Computed values

We ran DFT-r2SCAN on Fr3Cu2AgSb2 (space group C2/m) and found that its formation energy is -0.29 eV/atom.
When a (001)-cut slab of Cr2TeO6 (~9 Å thick, outermost O replaced by S) is calculated with HSE12s, the largest spin moment on one atom is 2.600 μB.
We ran DFT-HSE06 on a neutral interstitial lithium atom (Li_{i}) in Si7C5 (space group Pm) (24-atom simulation cell) and found that its density of states within about 0.4 eV of the Fermi level is 0.104 states/eV per atom.
We ran r²SCAN+SOC on the Pd2Au2Al(1 0 1) surface (space group I4/mmm) (8.6 Å thick) and found that its density of states within about 0.2 eV of the Fermi level is 0.333 states/eV per atom.
When the ZrTaC2(0 1 0) surface (space group Pmmn) (6.8 Å thick) is calculated with r²SCAN+rVV10 (remark: doubtful: it includes the strain energy of another functional's geometry), the surface energy is 1.86 J/m2.
When Ca3MgIn4 (space group P4/mmm) is calculated with MACE-MPA-0 (machine-learned potential), the elastic constant C44 is 25.34 GPa, the Poisson's ratio (Hill average) is 0.276, the longitudinal speed of sound in a polycrystal is 3.458 km/s, the transverse speed of sound in a polycrystal is 1.922 km/s and the elastic Debye temperature is 210.8 K.
We ran PET-OMat-S (machine-learned potential) on a neutral yttrium-site vacancy (VY) in YMnSi (space group Pnma) (24-atom supercell, referenced to the pure elements) and found that its formation energy is 3.41 eV.
When a neutral oxygen-site vacancy (v_{O}) (3-fold site) in ZrVO4 (space group P2/c) (24-atom simulation cell) is calculated with r²SCAN+D3(BJ)-ATM, the net spin moment of the cell is 6 μB and the largest spin moment on one atom is 1.561 μB.
We ran DFT-HSE06 on the CdZn3Te4(11-20) surface (space group R3m) (6.5 Å thick) and found that its electron affinity is 3.31 eV.
When lutetium on the zirconium site (LuZr) (site 1 of 4) in Zr5Te6 (space group P-3m1) (1 in every 15 substituted) is calculated with DFT-r2SCAN, the density of states within about 0.4 eV of the Fermi level is 0.594 states/eV per atom.
We ran DFT-HSE06 on a neutral iridium-site vacancy (VIr) (site 3 of 3) in Ca2Ir4ZnGe3 (space group P-4m2) (30-atom supercell, referenced to the pure elements) (remark: doubtful: it includes the strain energy of another functional's geometry) and found that its formation energy is 0.95 eV.
We ran DFT-r2SCAN on the (10-10) surface of Fe3As (space group P63/mmc) (8.7 Å film) (remark: doubtful) and found that its surface energy is 1.05 J/m2.
We ran DFT-r2SCAN on Y substituting for Mo (12-fold site) in Mo3B2 (space group P4/mbm) (4.17% Y) and found that its lattice constant a is 6.048 Å, its lattice constant c is 3.161 Å, its mean distance from the doped site to its 12 nearest neighbours is 2.709 Å and its change in volume per atom is 1.796 %.
When neutral antisite vanadium on the silicon sublattice (next to 8 Mo and 2 Si) in TaVMo8Si6 (space group C2) (32-atom supercell, referenced to the pure elements) is calculated with DFT-PBEsol, the formation energy is 1.83 eV.
When platinum on the rhodium site (PtRh) in U2Rh2In (space group P4/mbm) (x_Pt = 25%) is calculated with DFT-r2SCAN, the density of states within about 0.4 eV of the Fermi level is 1.242 states/eV per atom, the spin polarisation near the Fermi level is 49.93 %, the net spin moment of the cell is 8.972 μB and the largest spin moment on one atom is 2.197 μB.
We ran LAK on alpha-lithia and found that its calculated band gap is 6.02 eV. In experiments on it, the band gap is 8.0 eV.
When the LaSc2Rh9(1 0 0) surface (space group C2/m) (12.6 Å thick) is calculated with DFT-r2SCAN, the work function is 4.34 eV.
When the HgZn4S4Se(1 0 0) surface (space group Imm2) (5.8 Å thick) is calculated with DFT-r2SCAN, the surface energy is 0.48 J/m2.
When BNbO4 (space group F-43m) is calculated with DFT-PBEsol (remark: doubtful), the mean electron effective mass is 2.59 m_e.
We ran rVV10 on Si substituting for P (next to 3 P) in P2Se (space group P21/m) (1 in 16) and found that its substitution energy is 0.52 eV.
When P substituting for Se (next to 1 Nb and 2 Ti) in a sheet of Nb2TiSe6 (1 in 18) is calculated with DFT-r2SCAN (remark: doubtful), the substitution energy is 1.18 eV.
We ran SevenNet-0 (machine-learned potential) on neutral antisite vanadium on the palladium sublattice (site 1 of 2) in VPd4Cu3 (space group Pmma) (32-atom supercell, referenced to the pure elements) and found that its formation energy is 0.26 eV.
When Hf3SiO8 (space group Immm) is calculated with DFT-PBEsol, the hole mass (harmonic mean over directions) is 1.712 m_e, the shear modulus (Hill average) is 108.0 GPa, the Young's modulus (Hill average) is 280.7 GPa, the Poisson's ratio (Hill average) is 0.299, the longitudinal speed of sound in a polycrystal is 6.632 km/s and the transverse speed of sound in a polycrystal is 3.551 km/s.
When the D019 MoIr3(10-10) surface (14.2 Å thick) is calculated with DFT (LDA), the density of states within about 0.2 eV of the Fermi level is 0.783 states/eV per atom.
We ran DFT-HSE06 on Ba2Ir3RhGa10 (space group Cm) and found that its calculated band gap is 0.00 eV.
We ran DFT-PBEsol on a neutral interstitial hydrogen atom (H_{i}) in Cd6SSe4Te (space group Cm) (36-atom supercell, referenced to the pure elements) and found that its formation energy is 1.43 eV.
When CaZnPH (space group P63mc) is calculated with DFT-PBEsol, the lowest optical phonon at the zone centre (negative if imaginary) is 89.31 cm⁻¹.
When Pb substituting for Nb (site 3 of 3) in NbSe2 (space group P-6m2) (1 in 12) is calculated with SOGGA, the density of states within about 0.4 eV of the Fermi level is 0.713 states/eV per atom.
When the Ta5Mo3(0 1 0) surface (space group C2/m) (8.0 Å thick) is calculated with DFT-PBEsol, the work function is 3.96 eV.
We ran DFT-PBEsol on RuIr2NiAl4 (space group P4mm) (remark: without LO-TO splitting) and found that its highest zone-center phonon frequency is 439 cm-1.
When the (11-20) surface of BaAuO2 (space group P63/mmc) (6.3 Å film) is calculated with WC (remark: doubtful: a missing or small moment may come from starting with too little spin, or none), the density of states within about 0.2 eV of the Fermi level is 1.623 states/eV per atom.
We ran DFT-r2SCAN on B2 ScZn and found that its lattice constant a is 3.331 Å. In the lab, it shows a = 3.35 Å (diffraction).